Calculated properties

r²SCAN gives tetragonal scandium silver chromium oxide ScAgCr$_2$O$_8$ [I$\bar{4}$m2, #119] (at a pressure of 5 GPa) an average volume per atom of 12 Å^3/atom. rVV10 gives trigonal Cl1 H2 I3 La2 [P3m1, #156] an average volume per atom of 28 Å^3/atom. HSE06 predicts that rhombohedral BaLa$_2$Fe intermetallic [R3m, #160] has a computed E$_g$ of 0.0 eV. rVV10 gives triclinic Sb2 Se5 Sn1 [P1, #1] an electron band mass of 0.51 m_e. rVV10 predicts that triclinic Br3 Cl1 O1 Rb1 V1 [P1, #1] has an average volume per atom of 27 Å^3/atom. PBEsol gives hexagonal gadolinium copper oxide GdCuO$_2$ [P6$_3$/mmc, #194] (at a pressure of 3 GPa) a largest atomic spin magnetic moment of 6.836 μ_B. r2SCAN+SOC predicts that TaNbPt2Zn8 [C2/m] has an electronic density of states near the Fermi level (within about 0.4 eV) of 0.530 states/eV per atom. r2SCAN+D3(BJ) gives triclinic Al1 Ga1 Hg1 S3 Se1 [P1, #1] a mean electronic dielectric constant ε$_∞$ of 6.020 and a zero-frequency electronic refractive index (directional average) of 2.454. PBEsol gives rhombohedral zinc hafnium oxide ZnHfO$_3$ [R$\bar{3}$, #148] an ε$_s$ of 21. PBEsol gives tetragonal Co1 Ni1 O2 Te2 [P4mm, #99] (biaxial ε$_∥$ = +2.4%, (001) plane) (remark: without LO-TO splitting) a highest Γ-point phonon frequency of 518 cm^-1. PBEsol gives tetragonal nickel gallium silicide Ni$_2$GaSi [P4/mmm, #123] an elastic Debye temperature θ$_D$ of 378.3 K. HSE06 predicts that tetragonal La$_6$InAgZn$_4$ intermetallic [I4/mmm, #139] (remark: without LO-TO splitting) has a highest Γ-point phonon frequency of 132 cm^-1. PBEsol gives Hf2Te [I4/mmm] a ΔH$_f$ of -0.4 eV per atom. AM05 gives orthorhombic Pd$_4$Pt intermetallic [Fmmm, #69] an electronic density of states near the Fermi level (within about 0.4 eV) of 1.692 states/eV per atom. r²SCAN predicts that orthorhombic ZrV$_2$Mo$_3$ intermetallic [Cmmm, #65] (at the lattice parameters of TiV$_2$Mo$_3$) has a computed E$_g$ of 0.0 eV. LAK predicts that hexagonal Be$_2$Ti intermetallic [P6/mmm, #191] has a computed E$_g$ of 0.0 eV. Measurements on Be2Ti (Fd-3m) find a band gap of 0 eV (a metal, no gap). HSE06 predicts that tetragonal NbVAu$_2$ intermetallic [P4/mmm, #123] (biaxial ε$_∥$ = -1.5%, (110) plane) has an electronic density of states near the Fermi level (within about 0.2 eV) of 0.593 states/eV per atom, a mean magnitude of the group velocity on the Fermi surface of 4.592 10⁵ m/s, a total energy per atom referenced to zero strain of 3.224 meV per atom and a mean in-plane stress σ$_∥$ (positive = tensile) of -3.627 GPa. HISS predicts that KAuC2 [P42/mmc] (-1.2% biaxial strain in the (001) plane) has a computed E$_g$ of 3.1 eV. OFR2 gives tetragonal Nb$_2$Mo intermetallic [I4/mmm, #139] (remark: doubtful: it includes the strain energy of another functional's geometry) a ΔH$_f$ of -0.1 eV per atom. PBEsol gives tetragonal strontium gallium niobium oxide Sr$_2$GaNbO$_6$ [I4/m, #87] a lowest optical phonon frequency at Γ (imaginary shown as negative) of 25.07 cm^-1. MGGAC gives half-Heusler ScAuSn [F$\bar{4}$3m, #216] (remark: doubtful: the gap is so narrow that the bands may be crossed or inverted) a computed minimum direct band gap of 1.407 eV. r²SCAN gives monoclinic strontium magnesium zinc germanide SrMgZn$_2$Ge$_2$ [C2/m, #12] an average volume per atom of 21 Å^3/atom. PBEsol gives Pb3S2Se [P4/mmm] (remark: without LO-TO splitting) a highest Γ-point phonon frequency of 208 cm^-1. LDA (VWN) predicts that cubic WIrTiAl intermetallic [F$\bar{4}$3m, #216] (at the lattice parameters of NbIrTiAl) has a total magnetic moment per atom of 0.0 Bohr magnetons per atom.